- chalcopyrite silver gallium diselenide: PBE lattice constant a 6.046 Å, lattice constant c 11.26 Å, density 5.413 g/cm³, mean distance to the nearest neighbour 2.512 Å, mean distance from Ga to its 4 nearest neighbours 2.461 Å; vs experimental value: a = 5.97, c = 10.88 Å (powder XRD), density 5.84 g/cm³ (chalcopyrite, X-ray)
- Si2GeSn (R3m): r2SCAN lattice constant a 4.090 Å, lattice constant c 20.10 Å, density 4.234 g/cm³, mean distance to the nearest neighbour 2.457 Å, shortest distance between two atoms other than H 2.403 Å
- zirconium oxide, slab model of the (001) surface, ~8 Å thick: PBEsol lattice constant a 6.864 Å, lattice constant b 6.864 Å, mean distance to the nearest neighbour 2.006 Å, height between the outermost atoms 6.428 Å
- AlSc3N4 (R-3m): PBEsol lattice constant a 3.097 Å, lattice constant c 30.16 Å